We ran r2SCAN+rVV10 on V2B3 (space group Cmcm) and found that its V/N is 8.2 Å³/atom. In the lab, it shows a volume of 8.41 Å³/atom (diffraction). When YScNb2Ge2 (space group P4mm) is calculated with BEEF-vdW, the V/N is 20.3 Å³/atom. When InAu2Sb (space group Pm, No. 6) is calculated with DFT-PBEsol, the formation energy is -0.14 eV per atom. We ran PBEsol+U on LiZnSbO4 (space group I-4) and found that its electron effective mass is 0.40 mₑ. When ordered PbS0.25Se0.5Te0.25 (space group R3m, No. 160) (at 2 GPa) is calculated with DD-r2SCANH, the calculated electronic band gap is 0.81 eV. We ran DFT-r2SCAN on LaBiO2S (space group I4mm, No. 107) and found that its formation energy is -2.24 eV per atom. When Mg2CdO3 (space group P4/nmm) is calculated with DFT-PBEsol (remark: without LO-TO splitting), the ω_max(Γ) is 641 cm⁻¹. When Rh4CuAl5 (space group P-6m2, No. 187) is calculated with MS-PBEl, the calculated electronic band gap is 0.00 eV. We ran DFT-r2SCAN on LiAgPb2Cl6 (space group R3, No. 146) (remark: doubtful) and found that its hole effective mass mh* harmonically averaged over directions is 6.550 mₑ. We ran r2SCAN+D4 on Al3NPAs (space group P3m1) (+2% uniaxial strain along [1-100], other dimensions held) and found that its E_strain is 2.899 meV atom⁻¹ and its applied uniaxial stress (σ > 0 for tension) is 2.429 GPa. We ran DFT-r2SCAN on V2Co3Ni (space group Cmmm, No. 65) (at 5 GPa) and found that its distance from Ni to its farthest first-shell neighbor is 2.467 Å and its volume strain εV is -1.858 %. We ran SCAN+rVV10 on CrP4 (space group Immm) and found that its magnetic moment per atom is 0.42 μB per atom. We ran rVV10 on beta-HfNBr (space group R-3m, No. 166) and found that its V/N is 18.8 Å³/atom. Experiment gives HfNBr (Pmmn) a volume of 21.12 Å³/atom (diffraction). We ran optB88-vdW on Ti2NbN3 (space group Immm, No. 71) and found that its formation energy is -1.77 eV per atom. When ScB2 (space group P6/mmm, No. 191) (on the lattice of AlB2) is calculated with PET-OMAD-S (machine-learned potential), the elastic stiffness c44 is 279.3 GPa, the Poisson's ratio from the Hill-averaged bulk and shear moduli is 0.166, the longitudinal sound velocity vl (polycrystalline) is 12.25 km/s, the polycrystalline transverse sound velocity is 7.751 km/s and the θD from the mean sound velocity is 1246 K. In experiments on unstrained ScB2 (AlB2 type, P6/mmm), the Debye temperature is 790 K (calorimetric, corrected value from low-temperature heat capacity). We ran rVV10 on MnSnS4 (space group P2/m, No. 10) (remark: without LO-TO splitting) and found that its ω_max(Γ) is 319 cm⁻¹. We ran DFT-HSE06 on ordered Mg0.125Cd0.25Zn0.625O (space group P3m1, No. 156) and found that its calculated electronic band gap is 1.83 eV. We ran DFT-r2SCAN on ZrTiSb (space group P4/nmm, No. 129) and found that its electronic density of states near the Fermi level (within about 0.2 eV) is 0.651 states/eV per atom, its directionally averaged bare plasma frequency is 3.519 eV, its unscreened plasma energy in the basal plane is 3.967 eV, its c-axis unscreened plasma energy is 2.380 eV, its (ρλ)_avg over directions is 16.47 10⁻¹⁶ Ω m² and its product of resistivity and electron mean free path in the ab plane is 13.23 10⁻¹⁶ Ω m². We ran DFT-r2SCAN on InVO4 (space group Cmcm) (+0.75% biaxial strain in the (100) plane) (remark: without LO-TO splitting) and found that its ω_max(Γ) is 941 cm⁻¹. Experiment gives unstrained InVO4 (Cmcm) a highest zone-centre phonon of 918 cm⁻¹ (Raman). When LaNbAl4 (space group F-43m) is calculated with MACE-MPA-0 (machine-learned potential) (remark: without LO-TO splitting), the ω_max(Γ) is 409 cm⁻¹. When NaGeH3 (space group P21/m) is calculated with DFT-HSE06, the calculated electronic band gap is 3.36 eV. We ran DFT-HSE06 on BaPtBiO6 (space group P312) and found that its formation energy is -1.08 eV per atom. When cubic perovskite SrSiO3 (-0.8% uniaxial strain along [110]) is calculated with DFT-r2SCAN, the crystallographic density Dx is 5.560 g/cm³, the average nearest-neighbor distance ⟨dNN⟩ is 1.975 Å, the shortest Sr nearest-neighbour distance is 2.569 Å, the distance from Sr to its farthest first-shell neighbor is 2.589 Å and the average strain perpendicular to the loading direction is 0.162 %. In experiments on unstrained SrSiO3 (monoclinic, C2/c), the density is 3.65 g/cm³. When SrNiSn2Si (space group I4mm, No. 107) is calculated with DFT-r2SCAN, the V/N is 21.9 Å³/atom. We ran DFT-PBEsol on Sr3Zn3BiAs2H3 (space group R3, No. 146) and found that its longitudinal sound velocity vl (polycrystalline) is 4.081 km/s, its polycrystalline transverse sound velocity is 2.453 km/s and its θD from the mean sound velocity is 301.8 K. We ran PET-OMat-S (machine-learned potential) on TaTi2Fe3Co3Si3 (space group Imm2, No. 44) and found that its incompressibility is 217 GPa. When ordered Cd0.5Mg0.5Se0.25Te0.75 (space group P3m1, No. 156) is calculated with DFT-PBEsol (remark: doubtful), the mean high-frequency relative permittivity is 6.761 and the zero-frequency electronic refractive index (directional average) is 2.600. When Mg2Pt3As (space group R-3m, No. 166) is calculated with DFT-r2SCAN, the crystallographic density Dx is 11.71 g/cm³, the average nearest-neighbor distance ⟨dNN⟩ is 2.631 Å, the cell parameter a is 5.459 Å, the c lattice constant is 11.68 Å and the average Pt-site bond length (12 nearest neighbors) is 2.843 Å. We ran DFT-PBEsol on ordered KAgSe0.5Te0.5 (space group P-6m2, No. 187) (remark: without LO-TO splitting) and found that its ω_max(Γ) is 170 cm⁻¹. When LuScGa4S8 (space group C2/m, No. 12) is calculated with DFT-PBEsol, the electronic density of states near the Fermi level (within about 0.4 eV) is 0.304 states/eV per atom, the Voigt–Reuss–Hill shear modulus is 24.16 GPa, the Young's modulus (Voigt–Reuss–Hill average) is 65.34 GPa, the Poisson's ratio from the Hill-averaged bulk and shear moduli is 0.352, the longitudinal sound velocity vl (polycrystalline) is 4.891 km/s and the polycrystalline transverse sound velocity is 2.335 km/s. We ran DFT (LDA) on Zn2Ga3AlO8 (space group R-3m) (remark: doubtful: it includes the strain energy of another functional's geometry) and found that its formation energy is -2.32 eV per atom. We ran mBEEF on SrLaRu2Sn2 (space group P4mm, No. 99) (remark: doubtful: it includes the strain energy of another functional's geometry) and found that its formation energy is -0.52 eV per atom.